Calculated properties

CsSr2AsCl2 (P-6m2, No. 187) by PBEsol -> formation energy -1.70 eV per atom
TiSSe, isolated sheet by PBEsol -> average electron effective mass 0.65 m0
CoNi3Si4 (R3, No. 146), +3% (0001) biaxial strain by PBE -> V/N 11.6 A^3/atom
WMoO6 (P4/n, No. 85) by PET-OMat-S (machine-learned potential) -> frequency of the lowest Γ-point optical mode (negative values denote imaginary frequencies) -90.38 cm⁻¹
ZrSi4GeN8 (I-4, No. 82), -1.6% (001) biaxial strain by MACE-MPA-0 (machine-learned potential) -> E_strain 2.751 meV/atom, mean in-plane stress σ∥ (positive = tensile) -2.554 GPa
Cd2Co3O5 (I-4m2, No. 119) by r2SCAN -> total magnetic moment per atom 0.90 μB per atom
Zn2BVAs4 (I-4, No. 82) by PBEsol -> V/N 19.4 A^3/atom
ScInGa2O6 (P3m1), at 2 GPa by HSEsol -> theoretical band gap 3.63 eV
SiO2 (P4_12_12, No. 92), at 4 gigapascals by PBEsol -> V/N 12.0 A^3/atom [experimental value: SiO2 (P41212) at ambient pressure: volume = 14.11 Å³/atom (10 K, diffraction)]
YSc2N3 (P-3m1), +1% uniaxial strain along [0001] by PBEsol -> frequency of the lowest Γ-point optical mode (negative values denote imaginary frequencies) 149.9 cm⁻¹
TiTa (P-6m2, No. 187) by rev-vdW-DF2 -> DOS near EF (about ±0.2 eV) 1.501 states/eV per atom, avg. Fermi velocity vF 3.109 10⁵ m/s
Ge2BiSbTe5 (Cm, No. 8), -2.25% biaxial (001) strain at constant perpendicular cell length by PET-MAD-S 1.6 (machine-learned potential) -> E_strain 10.13 meV/atom, mean in-plane stress σ∥ (positive = tensile) -2.069 GPa